Calculated properties

| compound | symmetry | case | functional | remark | result | experimental value |
|---|---|---|---|---|---|---|
| Nb3W3Mo2 | Cmm2 | ε_[100] = +3%, uniaxial | BEEF-vdW | - | electronic density of states near the Fermi level (within about 0.2 eV) 0.602 states/eV per atom | - |
| Pb2Ti2O5 | P4/mmm | - | DFT-PBEsol | - | electronic density of states near the Fermi level (within about 0.2 eV) 0.338 states/eV per atom; polycrystalline shear modulus in the Voigt-Reuss-Hill approximation 56.58 GPa; polycrystalline Young's modulus (Hill) 146.5 GPa; elastic stiffness c11 288.6 GPa; elastic stiffness c12 141.0 GPa; elastic stiffness c13 69.30 GPa | - |
| InAsS | C2/m | - | rev-vdW-DF2 | - | volume per atom 26.4 A^3/atom | - |
| TiPt2Al | P4/mmm | (001) in-plane biaxial strain of -3% | EAM (force field) | doubtful: it relaxed to a cell whose proportions differ from the given one's by over 8% | lowest zone-center optical phonon frequency (negative if imaginary) 56.95 cm-1 | - |
| Pt3Al5 | C2/m | - | PET-OMat-S (machine-learned potential) | without LO-TO splitting | highest-frequency Γ mode without LO–TO splitting 377 cm-1 | - |
| FeNi2Se4 | C2/m | ↑↑↓ | DFT (LDA) | doubtful: it includes the strain energy of another functional's geometry | relative energy ΔE (FM start = 0) 3.113 meV per Fe atom | - |
| MgZrTe2 | P6_3/mmc | - | DFT-PBEsol | - | polycrystalline shear modulus in the Voigt-Reuss-Hill approximation 36.04 GPa; polycrystalline Young's modulus (Hill) 92.14 GPa; elastic stiffness c11 102.0 GPa; elastic stiffness c12 42.52 GPa; elastic stiffness c13 55.29 GPa | - |
| Ti3AuIn2 | P4/mmm | on the lattice of Sc3AuIn2 | DFT-r2SCAN | - | elastic stiffness c44 40.25 GPa; maximum atom-resolved spin moment 1.149 μ_B | - |
| Ag13In3 | Amm2 | ε_[100] = -1%, uniaxial | DFT (LDA) | - | calculated VBM–CBM gap 0.00 eV | - |
| CoMn2NbO6 | P1 | - | DFT-PBEsol | - | lowest zone-center optical phonon frequency (negative if imaginary) 130.2 cm-1 | - |
| HfTi2Cr2N5 | R3m | R3m ordering, 10% unlike pairs | DFT-HSE06 | not the ground state | calculated VBM–CBM gap 0.00 eV | - |
| Bi3NbO7 | C222_1 | (010) in-plane biaxial strain of +0.8% | TM | - | electron band mass 0.60 mₑ | - |
| RuIrNi2Al4 | Pmm2 | +2.25% biaxial strain in the (001) plane, other dimensions held | PET-OMat-S (machine-learned potential) | - | strain energy per atom 16.59 meV per atom; avg. in-plane stress (+ = tension) 8.631 GPa | - |
| C2H6N10S2 | P-1 | at p = 6 GPa | r2SCAN+D3(BJ) | - | calculated direct gap Eg,dir 2.018 eV | - |
| ZrSe3 | P21/m | - | r2SCAN+D3(BJ) | - | volume per atom 24.0 A^3/atom | volume = 23.89 Å³/atom (diffraction) |
| Sc5SnS4 | I4/m | - | WC | doubtful: it includes the strain energy of another functional's geometry | formation energy -1.76 eV atom⁻¹ | - |
| Sr2Cu2MgO2Se2 | I4/mmm | at p = 4 GPa | DFT-HSE06 | - | lattice constant a 4.024 Å; length of lattice vector c 17.91 Å; mass density 5.916 g cm⁻³; mean nearest-neighbour distance 2.348 Å; distance from magnesium to the closest atom in its first coordination shell 2.012 Å; longest Mg–X distance (X = first-shell neighbor) 2.012 Å | - |
| SiPdGe | Pnma | - | DFT-r2SCAN | - | volume per atom 16.9 A^3/atom | - |
| W2S3Se | R3m | - | HSE06+D3(BJ) | - | calculated direct gap Eg,dir 2.148 eV | - |
| TaVIr6 | P-6m2 | - | DFT-PBEsol | - | volume per atom 14.2 A^3/atom | - |
| NbPt4SSe9 | P3m1 | - | optB88-vdW | - | electronic density of states near the Fermi level (within about 0.4 eV) 0.264 states/eV per atom | - |
| Mo3Co2NiSi3 | P3m1 | - | PET-OMat-S (machine-learned potential) | without LO-TO splitting | highest-frequency Γ mode without LO–TO splitting 354 cm-1 | - |
| Zr2AgNi3In2 | P-4m2 | ε_[001] = -3%, uniaxial | PET-OMat-S (machine-learned potential) | - | volume per atom 16.6 A^3/atom | - |
| TiNi2Au | P4/mmm | - | DFT-HSE06 | doubtful: it includes the strain energy of another functional's geometry | formation energy -0.21 eV atom⁻¹ | - |
| CdHg3MgSe5 | Imm2 | - | DFT-HSE06 | - | volume per atom 28.7 A^3/atom | - |
| Hf2Ti2Mn3Ir | Pmmm | +1.6% biaxial strain in the (100) plane | MACE-MPA-0 (machine-learned potential) | - | strain energy per atom 6.712 meV per atom; avg. in-plane stress (+ = tension) 4.343 GPa | - |
| K2SrCd2Te4 | C2/m | (010) plane strained biaxially by -2.4%, remaining dimensions unchanged | DFT-r2SCAN | - | strain energy per atom 6.677 meV per atom; avg. in-plane stress (+ = tension) -1.162 GPa | - |
| FeCo3Au3 | R3m | - | MACE-MPA-0 (machine-learned potential) | - | volume per atom 14.6 A^3/atom | - |
| LuVBiO | Pmma | - | WC | - | maximum atom-resolved spin moment 2.538 μ_B | - |
| CoPd | Pmma | (001) in-plane biaxial strain of -1.5% | DFT (LDA) | - | calculated VBM–CBM gap 0.00 eV | unstrained Pd0.5Co0.5 (alloy): band gap = 0 eV (metallic, no gap) |
| CdHg3Mg4S2Se6 | Cm | ε_[010] = +1%, uniaxial | DFT-PBEsol | - | strain energy per atom 0.324 meV per atom; tension-positive uniaxial stress 0.412 GPa | - |
| Cr3Pt13 | Amm2 | lattice fixed to that of Cr3Ir13 | DFT-HSE06 | - | electronic density of states near the Fermi level (within about 0.4 eV) 0.597 states/eV per atom; spin polarisation near the Fermi level 30.60 %; maximum atom-resolved spin moment 3.184 μ_B | - |